DFT results

Calculations on the bismuth gold fluoride BiAuF6 (Fm-3m, no. 225) with DFT (PBEsol) yield an electronic DOS in a window of about ±0.2 eV centered on the Fermi energy of 0.444 states/eV per atom.
Calculations on wurtzstannite Cu2CdGeS4 (+1.6% uniaxial strain along [001]) with HLE17 yield a mh* (harmonic average over directions) of 0.725 m_0.
With r2SCAN meta-GGA, we obtain for the yttrium scandium indium nitride YSc3In2N6 (Amm2, no. 38) an a of 4.646 Å, a lattice constant b of 4.647 Å, a lattice parameter c of 13.87 Å, a ρ_calc of 5.964 g/cm³, a mean distance to the closest neighbouring atom of 2.254 Å and a shortest center-to-vertex distance in the In coordination polyhedron of 2.280 Å.
With DFT (PBEsol), we obtain for the manganese tin selenide Mn3Sn2Se2 (R-3m, no. 166) (no spin) an electronic DOS in a window of about ±0.4 eV centered on the Fermi energy of 1.643 states/eV per atom and an E − EFM (FM-initialized reference) of 413.0 meV per Mn atom.
With MACE-MPA-0 (machine-learned potential), we obtain for the Ta-W compound TaW8 (I4/mmm, no. 139) an average volume per atom of 16 Å³/atom.
Calculations on La2PtCuAl4 (Amm2) with SevenNet-l3i5 (machine-learned potential) yield an average volume per atom of 21 Å³/atom.
Calculations on BaCu2InSe3S (Cm, no. 8) (-4.5% uniaxial strain along [010]) with r2SCAN meta-GGA yield an average volume per atom of 25 Å³/atom.
Experiment gives unstrained TlFeSe2 (C2/m) a band gap of 0.68 eV (electrical conductivity vs temperature). With HSE03, we obtain for TlFeSe2 (C2/m) (-1% uniaxial strain along [010]) (remark: not the ground state; doubtful) a computed VBM–CBM gap of 0.0 eV.
With SCAN0, we obtain for Na2CAs2 (I4/mmm, no. 139) a computed lowest direct band-gap energy E_dir of 2.217 eV and a median energy of optical transitions of 3.860 eV.
Calculations on LaLuAsBi (R3m, no. 160) (+3% biaxial strain in the (0001) plane) with DFT (PBEsol) yield a computed VBM–CBM gap of 0.0 eV.
Calculations on Ti2Nb2IrCu (P4/mmm) (on the lattice of Zr2Ti2IrCu) with r2SCAN+SOC yield an electronic DOS in a window of about ±0.2 eV centered on the Fermi energy of 1.065 states/eV per atom.
With DD-RSH-CAM, we obtain for C2H6Hg2O6S2 (C2/c) (at 6 GPa) a computed VBM–CBM gap of 5.6 eV.
Calculations on the palladium silver telluride Pd5Ag2Te (I4mm, no. 107) with HSE06 hybrid DFT yield a formation enthalpy of -0.3 eV/atom.
Calculations on SnB2VO6 (R-3, no. 148) with r2SCAN meta-GGA yield a ρ_calc of 4.397 g/cm³, a mean distance to the closest neighbouring atom of 1.545 Å, an a of 4.878 Å, a lattice parameter c of 15.79 Å and a ⟨d⟩ from the V site to its 6 NNs of 1.934 Å.
Calculations on the tin carbide Sn13C (I-4m2, no. 119) with PET-MAD-S 1.6 (machine-learned potential) yield an average volume per atom of 32 Å³/atom.
Experimentally, C9H8BrNO (P-1) has a = 7.471, b = 7.526, c = 9.411 Å (298 K, X-ray diffraction, on the paper's own axes). Calculations on C9H8BrNO (P-1, no. 2) (at 6 GPa) with r2SCAN+D3(BJ) yield an a of 6.909 Å, a lattice constant b of 7.024 Å, a lattice parameter c of 8.512 Å, a ρ_calc of 2.311 g/cm³, a mean distance to the closest neighbouring atom of 1.177 Å and a shortest center-to-vertex distance in the C coordination polyhedron of 1.075 Å.
Calculations on the scandium oxide ScO2 (Fm-3m, no. 225) with DFT (PBEsol) yield an electronic DOS in a window of about ±0.2 eV centered on the Fermi energy of 1.030 states/eV per atom, a mean magnitude of the group velocity on the Fermi surface of 2.791 10⁵ m/s and an energy per atom referenced to the C2/m structure of 349.5 meV atom⁻¹.
With r2SCAN meta-GGA, we obtain for Mg4Ta2Ni3Pd3 (P4/mmm) (on the lattice of Mg4Ta2Pd3Pt3) an electronic DOS in a window of about ±0.4 eV centered on the Fermi energy of 0.577 states/eV per atom.
Calculations on the magnesium mercury zinc selenide MgHg2Zn3Se6 (Cm, no. 8) with mBJ yield a mh* (harmonic average over directions) of 0.467 m_0.
Calculations on the Ta-Ti-Au compound Ta7TiAu4 (I4mm, no. 107) with HSE06 hybrid DFT yield an average volume per atom of 18 Å³/atom.
Calculations on Mg3LiCu2 (P4/mmm) with HSE06 hybrid DFT (remark: doubtful: it includes the strain energy of another functional's geometry) yield a formation enthalpy of -0.1 eV/atom.
Calculations on monoclinic MgWO4 (+0.5% biaxial strain in the (001) plane) with DFT (PBEsol) yield an energy relative to the unstrained structure of 0.316 meV atom⁻¹ and an average in-plane stress (tensile positive) of 1.246 GPa.
Calculations on Fe4Ti3Si (Im-3m) (at 10 GPa) with r2SCAN meta-GGA yield an a of 5.684 Å, a ρ_calc of 7.147 g/cm³, a mean distance to the closest neighbouring atom of 2.461 Å, a shortest center-to-vertex distance in the Ti coordination polyhedron of 2.461 Å, a distance from titanium to the furthest atom in its first coordination sphere of 2.461 Å and a volume change of -4.036 %.
Calculations on the tin yttrium sulfide SnY4S7 (P-3m1, no. 164) with rev-vdW-DF2 yield an average volume per atom of 25 Å³/atom.